First-principles data

We ran r2SCAN meta-GGA on orthorhombic FeGeTi (space group #62) and found that its K0 is 142 GPa.
When Ni4Pd13Sn3 (space group Pmm2) is calculated with r2SCAN meta-GGA, the K0 is 175 GPa.
When orthorhombic GeMnPd (space group #62) is calculated with r2SCAN meta-GGA, the K0 is 111 GPa.
When tetragonal CaNb4O6 (space group #123) is calculated with r2SCAN meta-GGA, the K0 is 202 GPa.
We ran r2SCAN+U+rVV10 on monoclinic Bi3CuO6 (space group #10) and found that its K0 is 101 GPa.
We ran r2SCAN meta-GGA on Nb2B (space group I4/mcm) and found that its K0 is 229 GPa.
We ran DFT (PBEsol) on Co8AlSi4 (space group R-3m) and found that its K0 is 234 GPa.
We ran r2SCAN meta-GGA on cubic FeRhSnTi (space group #216) and found that its K0 is 169 GPa.
We ran r2SCAN meta-GGA on tetragonal Ba4O10Sc3 (space group #139) and found that its K0 is 111 GPa.
We ran r2SCAN meta-GGA on NiPd2Ag2 (space group R-3m) and found that its K0 is 142 GPa.
When tetragonal BOs (space group #109) is calculated with r2SCAN meta-GGA, the K0 is 368 GPa. In the lab, BOs (P-6m2) shows a bulk modulus of 431 GPa (powder).
When trigonal Mn3P2S7 (space group #156) is calculated with r2SCAN+rVV10, the K0 is 25 GPa.